Computed values

We ran PBEsol on Au2 Co1 Cu1 (C2/m) and found that its V/N is 14.3 A^3/atom.

When Fe1 Ru2 Sn1 (Fm-3m) is calculated with rev-vdW-DF2, the V/N is 14.8 A^3/atom. Measurements on it find a volume of 14.91 Å³/atom (diffraction).

When Ge1 Mg1 Sb2 (R-3m) is calculated with r²SCAN, the V/N is 24.9 A^3/atom.

When VFeC (P3m1) (at 4 GPa) is calculated with SevenNet-0 (machine-learned potential), the V/N is 10.1 A^3/atom.

We ran r²SCAN+D3(BJ) on AgGaSSe (R3m) and found that its V/N is 20.3 A^3/atom.

We ran SevenNet-l3i5 (machine-learned potential) on O8 P1 Ta1 Y2 (Cm) and found that its V/N is 11.9 A^3/atom.

We ran PBEsol on Cu6 Ge1 Zn1 (P-6m2) (biaxially strained by +0.8% in the (0001) plane) and found that its V/N is 12.2 A^3/atom.

We ran SevenNet-l3i5 (machine-learned potential) on antiperovskite Sc₃SnC and found that its V/N is 18.7 A^3/atom.